First-principles data

Compound  Symmetry  System  Functional  Cell volume per atom [Å³/atom]  experiment
La$_3$CuGe$_3$  Imm2  -  r2SCAN meta-GGA  25  -
Ba$_2$AlTe$_4$  P2$_1$/m  -  r2SCAN+rVV10  36  -
Cs$_2$AgHg$_2$Br$_8$  C2/m  -  r2SCAN+rVV10  34  -
ThAu$_2$  P6/mmm  -  r2SCAN+rVV10  22  volume 22.25 Å³/atom (diffraction)
Nb$_{13}$Rh$_3$  Amm2  -  r2SCAN meta-GGA  17  -
TiCu2  Cmcm  no spin  r2SCAN meta-GGA  13  -
La$_2$MoN$_3$  Immm  -  r2SCAN meta-GGA  16  -
ScRh$_4$Si$_2$  Pnma  -  r2SCAN meta-GGA  14  -